Computed values

Calculations on tetragonal Al3CoRu2 in P4/mmm with HSE12 yield a density of states within about 0.2 eV of the Fermi level of 0.311 states/eV per atom, a shear modulus (Hill average) of 132.3 GPa, a Young's modulus (Hill average) of 329.2 GPa, an elastic constant C11 of 386.0 GPa, an elastic constant C12 of 98.95 GPa and an elastic constant C13 of 141.6 GPa.
With MS2, we obtain for TiMo in Cmm2 a theoretical band gap of 0.00 eV.
With HSE06 hybrid DFT, we obtain for W2AgCuAl8 in P312 (remark: doubtful: it includes the strain energy of another functional's geometry) a formation energy of 0.03 eV/atom.
Calculations on tetragonal V5TiSb2 in P-4m2 with HSE06 hybrid DFT yield a lowest optical phonon at the zone centre (negative if imaginary) of 96.27 cm⁻¹.
With r2SCAN meta-GGA, we obtain for rhombohedral PdBa in R-3m a volume of 38.7 Å³/atom.
Calculations on trigonal Ta3NaRb2O9 in P-3m1 (with the lattice vectors of K2NaTa3O9) with r²SCAN+D3(BJ)-ATM yield a lowest optical phonon at the zone centre (negative if imaginary) of 23.37 cm⁻¹, a mean electronic relative permittivity of 4.952, a long-wavelength refractive index (mean over directions) of 2.225 and a birefringence (extraordinary less ordinary index) of -0.003.
Calculations on tetragonal Al2ZnNiSr in I4mm with optB88-vdW yield a density of states within about 0.2 eV of the Fermi level of 0.619 states/eV per atom.
With DFT (PBEsol), we obtain for monoclinic Sn2Zn2As3Sb in C2 (biaxial ε∥ = -2.4%, (001) plane) (remark: without LO-TO splitting) a highest zone-center phonon of 243 cm-1.
Calculations on RuNiZnGa in F-43m with PBEsol+DMFT yield a largest lasting moment of a d shell in the paramagnet of 0.079 μB, a largest instantaneous moment of a d shell of 1.390 μB and a mass enhancement of the quasiparticles of 1.270.
Calculations on orthorhombic Ti3ZrN2 in Imma (P = 8 GPa) with AM05 yield a volume of 12.6 Å³/atom.
With DFT (PBEsol), we obtain for rhombohedral TlLuTe2 in R-3m a bulk modulus of 37 GPa.
With PET-MAD-S 1.6 (machine-learned potential), we obtain for tetragonal SrTiO3 in I4/mcm (+1.2% shear strain between [110] and [001]) a lowest optical phonon at the zone centre (negative if imaginary) of -87.89 cm⁻¹.
Calculations on orthorhombic AlAuSeS in Pma2 with optB88-vdW yield a bulk modulus of 25 GPa.
With evGW@r²SCAN, we obtain for Au2SiS3 in Cc (on the lattice of Au2GeS3) a theoretical smallest direct gap of 2.006 eV.
With DFT (PBEsol), we obtain for tetragonal AuMoZr2 in P4/mmm (+0.75% [100]/[001] shear strain) (remark: doubtful: differences from other cells or methods may come from unequal k-meshes, smearings or other settings; without LO-TO splitting) a highest zone-center phonon of 228 cm-1.
As measured, GeO2 (P42/mnm) has a volume of 9.26 Å³/atom (diffraction). With DFT (PBEsol), we obtain for argutite (GeO2) a volume of 9.4 Å³/atom.
Calculations on triclinic SeOF2 in P1 (P = 3 GPa) with B3LYP yield a theoretical smallest direct gap of 5.712 eV.
Calculations on rutile TaO2 in P42/mnm with mBEEF yield a density of states within about 0.2 eV of the Fermi level of 0.373 states/eV per atom.
With GW (G0W0 from r²SCAN), we obtain for cubic ZnPtNbLi in F-43m a theoretical smallest direct gap of 1.246 eV.
With r2SCAN meta-GGA, we obtain for hexagonal SnCoO2 in P6_3/mmc (with the lattice vectors of CrSnO2) a lowest optical phonon at the zone centre (negative if imaginary) of 44.10 cm⁻¹.
With optPBE-vdW, we obtain for B2 GaCo a density of states within about 0.2 eV of the Fermi level of 0.758 states/eV per atom and a mean Fermi velocity of 2.547 10⁵ m/s.
Calculations on KRbLi2S2 in P4mm with PET-MAD-S 1.6 (machine-learned potential) yield a volume of 22.7 Å³/atom.
With DFT-LDA, we obtain for tetragonal GaInCaTe4 in I-4 (remark: doubtful: it includes the strain energy of another functional's geometry) a formation energy of -0.59 eV/atom.
Calculations on triclinic InAlY2I8 in P-1 with rVV10 yield a theoretical smallest direct gap of 0.826 eV.